Calculated properties

crystal  symmetry  system  functional  result  experimental value
Ba2SrMgO  P4/mmm  -  SevenNet-0 (machine-learned potential)  bulk modulus 33 GPa  -
luzonite-type InGa3N4  -  -  r2SCAN  highest zone-centre vibration of the computed cell 668.2 cm⁻¹; energy of mixing from GaN and InN in the F-43m structure 45.60 meV/atom  -
coesite (SiO2)  -  -0.5% biaxial strain parallel to (010)  vdW-DF3-opt1  volume 11.4 Å³ per atom  unstrained SiO2 (C2/c): volume = 11.38 Å³/atom (diffraction)
K2TeCl4  I4/mmm  -  HSE06  calculated band gap 3.11 eV  -